First-principles data

BeZn₂S₃ (P3m1)
functional: HSE06@PBE
theoretical direct band gap: 4.010 eV

ordered In₀.₅Ga₀.₅Se (Cm), 2D sheet, 2 layers
functional: HSE06@PBE
theoretical direct band gap: 2.370 eV

MgBe₂As₂(112̄0) (P3̄m1), 15.1 Å film
functional: LAK
theoretical direct band gap: 1.092 eV

wurtzite gallium monophosphide
functional: PBEsol+SOC
theoretical direct band gap: 1.298 eV
experimental value: GaP (P63mc): band gap 2.19 eV (nanostructure, film, 10 K, photoluminescence excitation)

Hf₂ZrS₆ (R3̄), 2D sheet, 2 layers
functional: optB86b-vdW
theoretical direct band gap: 1.584 eV

CuBiOTe(100) (P4/nmm), 8.0 Å film
functional: DFT-PBE
theoretical direct band gap: 0.247 eV

B3 magnesium selenide
functional: HSE06@PBE
theoretical direct band gap: 3.562 eV
experimental value: band gap 4.05 eV (zinc blende, 300 K)

carbon(111) (Fd3̄m), 16.5 Å film, hydrogen-capped
functional: PBE0@PBE
theoretical direct band gap: 3.885 eV
experimental value: bulk C (diamond, Fd-3m): smallest direct gap 7.2 eV (298 K)

HfSnS₄(010) (Pc), 18.9 Å film
functional: PBE0@PBE
theoretical direct band gap: 1.887 eV

ordered WS₁.₅Se₀.₅ (P2₁/m), 2D sheet, 2 layers
functional: HSEsol
theoretical direct band gap: 2.143 eV

ordered RbBr₀.₅I₀.₅(110) (P4/mmm), 10.6 Å film
functional: HSE06@PBE
theoretical direct band gap: 5.018 eV

lead zirconate titanate 50/50(010) (Amm2), 4.0 Å film
functional: HSEsol
theoretical direct band gap: 2.511 eV

CaLiAs(101̄0) (P6̄2m), 12.4 Å film
functional: HSE06@PBE
theoretical direct band gap: 1.392 eV

SnGeBi₄Te₈ (C2/m), 2D sheet, 1 layer
functional: DFT-HSE06
theoretical direct band gap: 1.313 eV

SnZnTe2 (R3m), sheet, 2 layers
functional: DFT (LDA)
theoretical direct band gap: 0.727 eV

BiSb₃SeTe₅ (Cm), 2D sheet, 2 layers
functional: DFT-HSE06
theoretical direct band gap: 0.646 eV

PbSn₃O₈(010) (Cmmm), 10.4 Å film
functional: DFT-PBE
theoretical direct band gap: 0.316 eV

BeMgO₂ (P3m1)
functional: HSE06@PBE
theoretical direct band gap: 6.131 eV

SrCaTi2O6 (I-42m), (100) surface, 5.4 Å film
functional: DFT-PBE
theoretical direct band gap: 3.301 eV

ordered Mg₀.₅Zn₀.₅O(101̄0) (R3̄m), 4.3 Å film
functional: HSE06+D3(BJ)
theoretical direct band gap: 2.112 eV
experimental value: Mg0.5Zn0.5O (alloy, P63mc): band gap 4.5 eV (film)

SnGeS₂Se₂ (Cm)
functional: HSE06@PBE
theoretical direct band gap: 0.932 eV

bulk Janus 3R-MoSSe, 2D sheet, 1 layer
functional: DFT (LDA)
theoretical direct band gap: 1.686 eV

MgSn₃O₄ (Pmm2)
functional: r2SCAN+rVV10
theoretical direct band gap: 2.052 eV

Ge₂NBr (Pmn2₁)
functional: optB88-vdW
theoretical direct band gap: 1.135 eV